Compound, Space group, Theory, Net magnetic moment [μB/atom], experimental value
alpha-PbF2, -, GGA-PBE, 0.00, -
YMn6Sn5Ge, P-6m2, r²SCAN, 0.00, -
RhSn4, I41/amd, r²SCAN, 0.00, -
ZrSiP2N6, C2/c, r²SCAN, 0.00, -
copper ruthenium oxide Cu3Ru4O12, Im-3, r²SCAN, 0.37, -
nickel manganese oxide Ni2Mn3O8, R-3m, r²SCAN, 0.69, -
phenakite-type BeLi2F4, -, r²SCAN0, 0.00, -
Fe-Au compound FeAu3, P4/mmm, r²SCAN, 0.00, "FeAu3 (alloy, Fm-3m): saturation moment per atom = 0.725 μB"